DFT results

FeSi2 (iron disilicide) [Fm-3m], under biaxial strain of -1% in the (111) plane / PBEsol+DMFT / maximum long-time d-shell magnetic moment in the paramagnetic phase 0.284 Bohr magnetons / largest instantaneous d-electron local moment 1.595 Bohr magnetons / m*/m_band 1.326
ordered CuAlSe0.5S0.5Te [C2] / DD-r2SCANH / calculated E_g 1.98 eV
MoSi2 (molybdenum disilicide) [Cmcm] / vdW-DF2 (remark: without LO-TO splitting) / ω_max(Γ) 308 cm^-1 [measured: MoSi2 (I4/mmm): highest zone-centre phonon = 440 cm⁻¹ (Raman scattering)]
W2IrPt [P4/mmm] / PET-OMAD-S (machine-learned potential) / volume 14.9 Å3/atom
Cu2SiO3 [Cmc21], under biaxial strain of +1.6% in the (100) plane / rVV10 (remark: without LO-TO splitting) / ω_max(Γ) 1053 cm^-1
Co3Al [Fm-3m] / DFT-PBEsol (remark: without LO-TO splitting) / ω_max(Γ) 360 cm^-1
ordered Ti0.5Zr0.5B [Amm2] / DFT-PBEsol / DOS within ~0.2 eV of E_F 0.716 states/eV per atom / mean Fermi speed 3.117 10⁵ m/s / direction-averaged ω_p 4.528 eV / orientationally averaged ρλ figure of merit 9.461 10⁻¹⁶ Ω m²
ordered Zn0.5Cd0.5S [P-4m2] / DFT-HSE06 / calculated E_g 2.54 eV
Ba2PbF6 [Immm], under biaxial strain of -0.8% in the (010) plane / SevenNet-l3i5+D3(BJ) (machine-learned potential) / E(ε) − E(0) 0.749 meV/atom / mean in-plane stress σ_∥ (positive = tensile) -0.778 GPa
ErAu5 [F-43m] / DFT-PBEsol / DOS within ~0.2 eV of E_F 1.558 states/eV per atom / spin polarization ratio near the Fermi energy -71.01 % / largest single-site spin moment (m_max) 2.475 Bohr magnetons
RbNa4CuO2Se [P4/mmm], keeping the KNa4CuO2Se lattice / DFT-HSE06 / calculated direct gap E_g,dir 2.770 eV
MgTaNi2 [P4/mmm] / DFT-r2SCAN / ΔE_f -0.18 eV atom⁻¹
NaAuO2 (sodium aurate) [C2/m] / optB86b-vdW / volume 13.5 Å3/atom
L10 iron platinum, +2% strain applied along the [100] axis / DFT-HSE06 / calculated E_g 0.00 eV
zircon-type lutetium orthovanadate [I41/amd], under 6 GPa / DFT (LDA) / calculated E_g 2.95 eV [measured: LuVO4 (I41/amd): optical gap = 3.76 eV (at an unstated temperature, by optical absorption, on a single crystal)]
Sc2TiZn6 [P6/mmm] / rVV10 / DOS within ~0.2 eV of E_F 0.742 states/eV per atom / spin polarization ratio near the Fermi energy -12.76 % / largest single-site spin moment (m_max) 0.386 Bohr magnetons